Q: What does r2SCAN give for tetragonal SnBaO2 (P4mm, tetragonal)?
A: The volume per atom is 18.6 Å³/atom.

When InAgTe2 (I-42d) at ambient pressure is measured, the highest zone-centre phonon is 168 cm⁻¹ (far-infrared reflectivity).
Q: What does PBE give for tetragonal InAgTe2 (P-4m2, tetragonal) (pressurized to 1.5 GPa) (remark: without LO-TO splitting)?
A: The highest phonon wavenumber at q = 0 (without LO–TO splitting) is 172 cm^-1.

Task: estimate the PET-OMat-S (machine-learned potential) result for monoclinic ReVNb2 (P2/m, monoclinic) (uniaxial strain ∥ [010]: -1%).
Answer: volume per atom 16.1 Å³/atom

Task: estimate the revPBE result for hexagonal CuLi4AsF3 (P6/mmm, hexagonal) (pressurized to 1.5 GPa).
Answer: electronic density of states near the Fermi level (within about 0.2 eV) 0.449 states/eV per atom

Task: estimate the r2SCAN result for monoclinic Ga2AlInO6 (Cm, monoclinic) (uniaxial strain ∥ [100]: +3.6%, transverse dimensions constant).
Answer: strain-induced change in total energy 11.28 meV per atom and axial stress under uniaxial loading (tensile positive) 7.664 GPa

Q: What does PET-OMAD-S (machine-learned potential) give for InB3P4 (R3m)?
A: The ΔEf is -0.16 eV per atom.

Q: What does PBE+D3(BJ) give for trigonal In2HgAg2S5 (P3m1, trigonal)?
A: The ΔEf is -0.24 eV per atom.

Q: What does LDA give for orthorhombic Mg4PbSe5 (Imm2, orthorhombic) (remark: doubtful)?
A: The directionally averaged hole effective mass (harmonic mean) is 1.807 m0.

Q: What does PBEsol give for B2 RuZr (-2.4% isotropic strain within the (001) plane)?
A: The D_calc is 9.754 g/cc, the mean NN distance is 2.771 Å, the shortest Ru–neighbor distance in the first coordination shell is 2.771 Å, the longest Ru–X distance (X = first-shell neighbor) is 2.771 Å and the strain perpendicular to the (001) plane is 1.815 %.

Q: What does PBE give for orthorhombic Hf2PbSnO6 (Amm2, orthorhombic)?
A: The directionally averaged hole effective mass (harmonic mean) is 0.627 m0.

Q: What does PBEsol give for monoclinic MoW2TaP4 (Cm, monoclinic) (-0.8% isotropic strain within the (001) plane)?
A: The a is 13.93 Å, the cell length b is 3.195 Å, the lattice parameter c is 5.628 Å, the D_calc is 11.09 g/cc, the mean NN distance is 2.435 Å and the shortest W–neighbor distance in the first coordination shell is 2.435 Å.

Task: estimate the PBE result for TiBiFe2O6 (R3).
Answer: electronic density of states near the Fermi level (within about 0.2 eV) 0.752 states/eV per atom, spin polarization around the Fermi energy 20.72 % and largest local spin magnetic moment μ_spin 3.354 μ_B

Q: What does PBE give for trigonal Ga2YN3 (P-3m1, trigonal)?
A: The effective mass of electrons is 0.29 m0.

Experiment gives unstrained FeF2 (P42/mnm) an ordered moment of 4.05 μB (for Fe, at a low temperature).
Q: What does LDA+U give for rutile FeF2 (P42/mnm) (on the lattice of MnF2)?
A: The largest local spin magnetic moment μ_spin is 3.602 μ_B.

Task: estimate the PBE result for tetragonal Pb2LiCsCl6 (P4/mmm, tetragonal) (pressurized to 6 GPa).
Answer: directionally averaged hole effective mass (harmonic mean) 0.449 m0

Task: estimate the LDA result for orthorhombic TiGe2O6 (C222, orthorhombic).
Answer: ΔEf -2.33 eV per atom

Q: What does AM05 give for rhombohedral GaInO3 (R3c, rhombohedral) (+3% isotropic strain within the (0001) plane)?
A: The directionally averaged hole effective mass (harmonic mean) is 1.689 m0, the strain-induced change in total energy is 22.56 meV per atom and the avg. in-plane stress (+ = tension) is 10.39 GPa.

As measured, unstrained GaAs (F-43m) has a volume of 22.59 Å³/atom (diffraction).
Q: What does PET-OMat-S (machine-learned potential) give for zinc-blende GaAs (F-43m) (+0.75% biaxial strain in the (001) plane)?
A: The volume per atom is 24.0 Å³/atom.

Q: What does PBE give for chalcopyrite AlCuSe2 (+3% isotropic strain within the (001) plane)?
A: The strain-induced change in total energy is 8.548 meV per atom and the avg. in-plane stress (+ = tension) is 2.087 GPa.

Q: What does PBE give for wolframite-type ScTaO4 (P2/c) (-1.5% uniaxial strain along [100])?
A: The volume per atom is 11.9 Å³/atom.

Q: What does PBE give for pyrochlore La2Hf2O7 (Fd-3m)?
A: The volume per atom is 14.3 Å³/atom.

Q: What does PET-MAD-S 1.6 (machine-learned potential) give for tetragonal Mg2Na2CS (P4mm, tetragonal) (remark: without LO-TO splitting)?
A: The highest phonon wavenumber at q = 0 (without LO–TO splitting) is 523 cm^-1.

Q: What does MACE-MPA-0 (machine-learned potential) give for ferroelectric orthorhombic HfO2?
A: The energy difference ΔE with respect to the P42/nmc phase is -22.08 meV per atom.

Q: What does LDA give for hexagonal TiWSi2 (P-6m2, hexagonal)?
A: The lowest zone-center optical phonon frequency (negative if imaginary) is 162.0 cm^-1.

Q: What does PBEsol give for MgZn3Se4 (P3m1) (on the lattice of MgZn3S4)?
A: The mean NN distance is 2.338 Å and the ⟨dNN⟩ (Se site, 4-fold coordination) is 2.352 Å.

Task: estimate the r2SCAN+rVV10 result for trigonal WVS2Se2 (P3m1, trigonal).
Answer: electronic density of states near the Fermi level (within about 0.2 eV) 0.111 states/eV per atom, spin polarization around the Fermi energy -49.60 % and largest local spin magnetic moment μ_spin 1.037 μ_B

Q: What does GW (G₀W₀@PBE) give for NaN3 (C2/m) (at 1.5 GPa)?
A: The calculated band-gap energy is 7.78 eV.

Task: estimate the PBEsol result for KCdSb (P4/nmm) (+2% biaxial strain in the (001) plane).
Answer: volume per atom 31.9 Å³/atom

Q: What does PBE give for orthorhombic PdCo4 (Cmcm, orthorhombic) (uniaxial strain ∥ [100]: -3%)?
A: The volume per atom is 11.8 Å³/atom.

Task: estimate the LAK result for hexagonal Os3LaSi2 (P6/mmm, hexagonal) (remark: doubtful: it includes the strain energy of another functional's geometry).
Answer: ΔEf -0.44 eV per atom

Q: What does HSE06@PBE give for rhombohedral GeTe?
A: The calculated min. direct gap is 0.768 eV.

Q: What does PBE give for trigonal VTaC2 (P3m1, trigonal)?
A: The net magnetization is 0.06 μ_B/atom.